Calculated properties

At the PBEsol level, hexagonal molybdenum niobium nitride MoNb5N6 (P-6m2) (remark: without LO-TO splitting) shows an ω_max(Γ) of 662 cm⁻¹.
According to PBEsol, tetragonal silver indium antimonide Ag5InSb (P4/mmm) has a theoretical band-gap energy of 0.00 eV.
At the PBEsol+D3 level, trigonal potassium magnesium bismuth chloride KMgBiCl6 (P312) shows a theoretical band-gap energy of 3.85 eV.
At the PET-OMAD-S (machine-learned potential) level, tetragonal Y-Zr-Sn compound Y3ZrSn2 (P-4m2) shows a formation energy of -0.66 eV atom⁻¹.
At the PBEsol level, IrCu2 (P-3m1) shows a Debye temperature derived from elastic moduli of 377.2 K.
At the HSE06 level, tetragonal GaVO4 (gallium vanadate) (I-4) shows a theoretical band-gap energy of 5.30 eV.
At the PET-OMat-S (machine-learned potential) level, orthorhombic Ba-Sr-Pd-Ag compound BaSrPdAg (Amm2) shows a lowest optical phonon frequency at Γ (imaginary shown as negative) of 61.12 cm⁻¹.
According to GW (G0W0 from r2SCAN), α-SnS (Pnma) (+3% biaxial strain in the (001) plane) has a theoretical band-gap energy of 1.62 eV. As measured, unstrained SnS (Pnma) has a band gap of 1.06 eV (single crystal, XPS and inverse photoemission).